{"compound": "tungsten cobalt carbide W2CoC2", "space_group": "P4/mbm, #127", "method": "DFT-PBE", "cell parameter a [Å]": 5.277, "c lattice constant [Å]": 3.667}
{"compound": "Co3VPO8", "space_group": "C2/m, #12", "method": "DFT-r2SCAN", "maximum site-projected spin moment [Bohr magnetons]": 2.700}
{"compound": "zinc silicon nitride (ZnSiN2)", "space_group": "P21/c, #14", "system": "-1% (001) biaxial strain", "method": "PBE+U", "remark": "doubtful", "harmonic mean of the directional hole effective masses [mₑ]": 1.141}
{"compound": "TaSiAs", "space_group": "P4/nmm, #129", "expt.": "volume 16.03 Å³/atom (diffraction)", "method": "PET-OMAD-S (machine-learned potential)", "volume [Å3/atom]": 15.8}
{"compound": "magnesium scandium hafnium oxide MgSc6HfO12", "space_group": "C2, #5", "method": "PW91", "electron band mass [mₑ]": 0.80}
{"compound": "GeSi2N4", "space_group": "Pm, #6", "system": "+2.4% biaxial strain in (001), no Poisson relaxation", "method": "PET-OMat-S (machine-learned potential)", "strain energy Es [meV per atom]": 19.20, "avg. in-plane stress (+ = tension) [GPa]": 10.82}
{"compound": "indium gallium aluminum antimonide In3GaAl2Sb6", "space_group": "P-4m2, #115", "method": "PW91", "remark": "doubtful: the gap is so narrow that the bands may be inverted", "harmonic mean of the directional hole effective masses [mₑ]": 0.050}
{"compound": "Ga3Al3As5Sb", "space_group": "P3m1, #156", "system": "+1% (0001) biaxial strain", "method": "GFN1-xTB (tight binding)", "volume [Å3/atom]": 24.0}
{"compound": "Au5Zn", "space_group": "R32", "method": "PET-OMat-S (machine-learned potential)", "remark": "without LO-TO splitting", "highest-frequency Γ mode without LO–TO splitting [cm^-1]": 144}
{"compound": "Li2TaNbO6", "space_group": "C2", "system": "+2% uniaxial strain along [010], other dimensions held", "method": "DFT-PBEsol", "mean nearest-neighbour (NN) spacing [Å]": 1.975, "shortest Nb–neighbor distance in the first coordination shell [Å]": 1.947, "largest Nb–ligand distance in the first coordination shell [Å]": 2.048}
{"compound": "tungsten ditelluride (WTe2)", "system": "2D form", "method": "HSE06@PBE", "computed energy band gap [eV]": 1.67}
{"compound": "ordered Sn0.75Ge0.25O2", "space_group": "Cmmm, #65", "system": "uniaxial strain ∥ [001]: -1%", "method": "HSE06@PBE", "computed energy band gap [eV]": 2.41}
{"compound": "HfWTe8", "space_group": "P422", "method": "DFT-r2SCAN", "remark": "doubtful: it includes the strain energy of another functional's geometry", "E_form [eV/atom]": -0.26}
{"compound": "cadmium iron telluride CdFeTe2", "space_group": "P-4m2, #115", "system": "+1% (001) biaxial strain", "method": "DFT-PBE", "remark": "doubtful", "mean density of states in a window of roughly ±0.4 eV centred on EF [states/eV per atom]": 0.692}
{"compound": "intermetallic RuNiAl2", "space_group": "P4/mmm, #123", "method": "SevenNet-0 (machine-learned potential)", "E_form [eV/atom]": -0.73}
{"compound": "L12 FePd3", "space_group": "Pm-3m", "method": "DFT-r2SCAN", "volume [Å3/atom]": 14.4}
{"compound": "ilmenite TiFeO3", "space_group": "R-3", "expt.": "volume 10.53 Å³/atom (diffraction)", "method": "DFT (LDA)", "volume [Å3/atom]": 9.8}
{"compound": "NbMnB4", "space_group": "Pmmm", "method": "DFT-r2SCAN", "mean density of states in a window of roughly ±0.4 eV centred on EF [states/eV per atom]": 0.332, "maximum site-projected spin moment [Bohr magnetons]": 3.059}
{"compound": "HgPbSSe", "space_group": "P3m1", "method": "rev-vdW-DF2", "mass density [g/cc]": 6.575, "mean nearest-neighbour (NN) spacing [Å]": 2.687, "cell parameter a [Å]": 4.387, "c lattice constant [Å]": 7.862, "mean distance between the mercury site and the 4 closest atoms [Å]": 2.669}
{"compound": "intermetallic Fe2MnNi", "space_group": "R-3m, #166", "method": "SevenNet-0 (machine-learned potential)", "E_form [eV/atom]": 0.02}
{"compound": "barium ruthenium tantalum oxide Ba2RuTaO6", "space_group": "P4/mmm, #123", "method": "LAK", "volume [Å3/atom]": 13.9}
{"compound": "ordered Mg0.5Zn0.5Cl2", "system": "2D form", "method": "DFT-PBEsol", "valence band maximum below the vacuum level [eV]": 7.95}
{"compound": "rock-salt MgS", "space_group": "Fm-3m", "system": "at 10 GPa", "method": "GW (G₀W₀@PBE)", "computed minimum direct band gap [eV]": 5.993}
{"compound": "D022 VNi3", "system": "uniaxial strain ∥ [001]: -0.5%", "method": "MEAM (force field)", "strain energy Es [meV per atom]": 0.227, "σ (uniaxial, tension positive) [GPa]": -1.193}